Computed values

r2SCAN run on BN (F-43m) finished: computed Eg = 5.01 eV [observed: band gap = 6.4 eV (zincblende, 300 K)]
PET-MAD-S 1.6 (machine-learned potential) run on Sc3AlN4 (R-3m) finished: mean atomic volume = 10.5 Å³/atom
PBE run on TiMo (R-3m) finished: enthalpy of formation = 0.18 eV per atom
r2SCAN+SOC run on ferroelectric LiTaO3 (R3c), under uniaxial strain of +1.6% in the [0001] direction finished: mean atomic volume = 10.6 Å³/atom [observed: unstrained LiTaO3 (R3c): volume = 10.57 Å³/atom (293 K, diffraction)]
LDA run on RhCo (Pm-3m) (remark: not the ground state; without LO-TO splitting) finished: top zone-centre optical mode = 232 cm-1
rVV10 run on ReTiMo2Te8 (Pmm2) finished: maximum distance from Re to its first-shell neighbors = 2.749 Å
r2SCAN run on TiAl2 (Cmmm), under +3.6% shear between [010] and [100] finished: mean nearest-neighbor separation = 2.684 Å, d_min(Al–first shell) = 2.661 Å, maximum distance from Al to its first-shell neighbors = 2.907 Å
PBE run on LaPtInSi2 (Pmm2), under uniaxial strain of +1% in the [100] direction finished: mean atomic volume = 20.7 Å³/atom
PBEsol run on Ti2TaNbCo8 (R3m), under uniaxial strain of +3% in the [11-20] direction finished: unit-cell parameter c = 22.68 Å, mass density = 9.610 g/cm³, mean nearest-neighbor separation = 2.427 Å, d_min(Co–first shell) = 2.309 Å, maximum distance from Co to its first-shell neighbors = 2.865 Å, ⟨ε⊥⟩ = -0.756 %
PET-MAD-S 1.6 (machine-learned potential) run on TiGeO4 (Pmmm), under uniaxial strain of +2% in the [100] direction finished: strain-induced change in total energy = 4.716 meV atom⁻¹, σ_uniaxial (tensile > 0) = 7.548 GPa
HSE06@PBE run on MgZnO2 (C2/m) finished: computed Eg = 4.05 eV [observed: MgZnO2 (alloy, P63mc): band gap = 4.5 eV (film)]
PBEsol run on Mg2PbSi (P63/mmc) (remark: doubtful: the cell is unstable against strain in DFT) finished: single-crystal elastic constant C11 = 22.61 GPa, single-crystal elastic constant C12 = 92.11 GPa, single-crystal elastic constant C13 = 27.44 GPa, single-crystal elastic constant C33 = 43.94 GPa, single-crystal elastic constant C44 = -4.52 GPa